Compound & Space group & Case & measured & Method & Remark & Calculated VBM–CBM gap [eV] \\
\hline
monoclinic In2GeSiO7 & Cm, monoclinic & - & - & HSE06 & - & 4.29 \\
monoclinic Ga2AsP & Cm, monoclinic & - & Ga2AsP (alloy, F-43m): band gap = 2.0 eV (300 K) & rSCAN & - & 1.38 \\
rhombohedral B7P3Sb4 & R3m, rhombohedral & - & - & PW91 & - & 0.42 \\
monoclinic Cs4SnO4 & C2/c, monoclinic & - & - & HSE06@PBE & - & 3.84 \\
cubic Fe & Im-3m, cubic & spins alternating (110) planes & Fe (Im-3m): band gap = 0 eV (a metal, no gap) & rSCAN & - & 0.00 \\
tetragonal BaIn2HfO6 & P4/mmm, tetragonal & - & - & HSE06 & - & 2.30 \\
BaAl2ZrO6 & R32 & - & - & B3LYP & - & 4.90 \\
La2AsF2Cl & P4mm & - & - & GW (G₀W₀@PBE) & - & 0.83 \\
zinc-blende GaSb & F-43m & +3% uniaxial strain along [001] & unstrained GaSb (F-43m): band gap = 0.67 eV (298 K) & PBE & - & 0.00 \\
tetragonal SnCSi14 & P-42m, tetragonal & - & - & LDA & doubtful: the gap is so narrow that the bands may be crossed or inverted & 0.04 \\
tetragonal Si3C2Ge & I-4m2, tetragonal & -3% biaxial strain in the (001) plane & - & PBEsol & - & 0.00 \\
orthorhombic HfTiW2Mo2 & Imm2, orthorhombic & - & - & TPSS & - & 0.00 \\
defect chalcopyrite CdGa2Te4 & - & - & - & WC & - & 1.09 \\
2H-WSSe & - & +2% biaxial strain in the (0001) plane & WSSe (P3m1): optical gap = 1.9 eV (film, 1 layer, 0 K, photoluminescence) & HSE06@PBE & - & 1.22 \\
hexagonal BiAlO3 & P6_3/mmc, hexagonal & - & - & PBE & - & 1.39 \\
hexagonal RbNbNCl & P-6m2, hexagonal & - & - & r2SCAN & - & 0.00 \\
YScInN3 & C2/m & C2/m order with 57% unlike pairs & - & HSE06 & - & 2.31 \\
GeTiO3 & P4mm & - & - & GW (G₀W₀@PBE) & - & 3.04 \\
trigonal Al2InGaO6 & P-3m1, trigonal & +0.8% biaxial strain in the (0001) plane & - & LDA & - & 2.27 \\
monoclinic NiWO4 & P2/c, monoclinic & +1.5% uniaxial strain along [001] & unstrained NiWO4 (wolframite, P2/c): band gap = 2.97 eV & HSEsol & - & 2.99 \\
rhombohedral LuLiH2F2 & R3m, rhombohedral & at 8 GPa & - & r2SCAN & - & 4.11 \\
trigonal Al3PAs2 & P3m1, trigonal & - & - & HSE06 & - & 2.19 \\
orthorhombic CaCdAsI & Pmm2, orthorhombic & +2% uniaxial strain along [001] & - & HSE06@PBE & - & 1.65 \\
rhombohedral Sc2GaAlO6 & R3, rhombohedral & - & - & r²SCANh & - & 5.92 \\